Calculated properties

[r2SCAN+rVV10] SrO2 (I4/mmm): E_coh = 4.71 eV per atom
[r2SCANh] BeTe (F-43m): cell volume per atom = 22.5 Å³ per atom
[optB88-vdW] sulvanite Cu3VS4: ΔEf = -0.65 eV per atom
[MS2] delta-AuSn: lattice parameter along the a axis = 4.368 Å, lattice constant c = 5.535 Å; vs experiment: a = 4.323, c = 5.523 Å (NiAs (B8) type, powder, X-ray diffraction)
[GGA-PBEsol] K2EuGeSe5 (P21/c): ΔEf = -1.04 eV per atom
[BEEF-vdW] B2 YAg: ΔEf = -0.33 eV per atom; vs experiment: formation enthalpy = -53.6 kJ/mol
[revPBE+D3] NaMgF3 (Pnma): lattice parameter along the a axis = 5.554 Å, b = 7.741 Å, lattice constant c = 5.403 Å; vs experiment: a = 5.492, b = 7.674, c = 5.365 Å (diffraction, on the paper's own axes)
[SCAN] hexagonal La2O2S: lattice parameter along the a axis = 4.047 Å, lattice constant c = 6.951 Å; vs experiment: a = 4.051, c = 6.943 Å (A-type rare earth oxide)
[r2SCAN+rVV10] sigma-Ta2Al (P42/mnm): cell volume per atom = 16.8 Å³ per atom
[vdW-DF2] B33 ZrNi (Cmcm): ΔEf = -0.52 eV per atom; vs experiment: formation enthalpy = -101 kJ/mol (298 K, direct synthesis calorimetry)
[r2SCAN0] CaMgSi (Pnma): lattice parameter along the a axis = 7.469 Å, b = 4.431 Å, lattice constant c = 8.259 Å; vs experiment: a = 7.475, b = 4.427, c = 8.315 Å (296 K, diffraction, on the paper's own axes)
[r2SCANh] cubic perovskite TlMnCl3: cell volume per atom = 25.2 Å³ per atom
[r²SCAN] cubic Co3O4 (remark: the highest polar mode's): νTO(Γ) = 653 cm-1
[PBE+D3] 2H-WSe2 (P63/mmc): maximum phonon frequency at Γ with the non-analytical term correction = 306 cm-1
[HSE] Cs2Hg3S4 (Ibam), after r2SCAN+rVV10 structural relaxation: calculated minimum direct energy gap = 2.90 eV; vs experiment: band gap = 2.81 eV (direct)
[PBE+U] marcasite-type FeSe2: isotropic shear modulus = 28.3 GPa, polycrystalline elastic modulus E = 72.4 GPa, Poisson coefficient ν in the isotropic approximation = 0.279, second-order elastic constant C11 = 125 GPa, second-order elastic constant C12 = 35.8 GPa, second-order elastic constant C13 = 32.1 GPa
[rVV10] eulytite-type Bi4Ge3O12: bulk elastic modulus = 58 GPa
[optB86b-vdW] Cr5B3 (I4/mcm): cell volume per atom = 9.1 Å³ per atom; vs experiment: volume = 9.91 Å³/atom (diffraction)
[PBE0] alpha-KHF2 (I4/mcm) (remark: the highest of several in any direction): longitudinal optical phonon frequency at the Γ point = 1697 cm-1
[GGA-PBE] MoPt (Pmma): lattice parameter along the a axis = 4.502 Å, b = 2.750 Å, lattice constant c = 4.970 Å; vs experiment: a = 4.475, b = 2.729, c = 4.914 Å (on the paper's own axes)
[PBE+D3] full-Heusler Ru2HfSn: lattice parameter along the a axis = 6.388 Å
[rev-vdW-DF2] KSbSe2 (P-1): cell volume per atom = 30.6 Å³ per atom; vs experiment: volume = 30.48 Å³/atom (diffraction)
[r²SCAN] 1T-ZrS2 (P-3m1): maximum phonon frequency at Γ with the non-analytical term correction = 347 cm-1
[AM05] B2 RuAl: cell volume per atom = 13.2 Å³ per atom; vs experiment: volume = 13.39 Å³/atom (diffraction)
[RPA] lawsonite (CaAl2Si2O7(OH)2·H2O) (Cmcm), at the r2SCAN geometry: bulk elastic modulus = 128 GPa
[PET-OMAD, Reuss's bound at 300 K, on a structure that the potential relaxed and DFT didn't] zinc-blende InSb (F-43m): bulk elastic modulus = 39 GPa; vs experiment: bulk modulus = 47 GPa (zincblende)
[GGA-PBE] half-Heusler YNiSb: lattice parameter along the a axis = 6.366 Å; vs experiment: a = 6.312 Å (diffraction)
[vdW-DF2] YAP (YAlO3): calculated Eg = 5.60 eV
[r2SCAN+D3] Be4Si2O7(OH)2 (Cmc21): second-order elastic constant C33 = 243 GPa, second-order elastic constant C44 = 98.2 GPa, second-order elastic constant C66 = 65.3 GPa
[r2SCAN+D4] cubic SrF2: calculated minimum direct energy gap = 7.73 eV
[revPBE] sylvanite AgAuTe4: cell volume per atom = 31.2 Å³ per atom; vs experiment: volume = 27.76 Å³/atom (diffraction)
[rVV10] KTaO3 (Pm-3m): isotropic shear modulus = 122 GPa, polycrystalline elastic modulus E = 301 GPa, Poisson coefficient ν in the isotropic approximation = 0.237, second-order elastic constant C11 = 419 GPa, second-order elastic constant C12 = 76.2 GPa, second-order elastic constant C13 = 76.2 GPa; vs experiment: shear modulus = 124 GPa, Young's modulus = 316 GPa, Poisson's ratio = 0.27, C11 = 431 GPa (cubic, single crystal, 298 K), C12 = 102.7 GPa (cubic perovskite, single crystal, Brillouin scattering)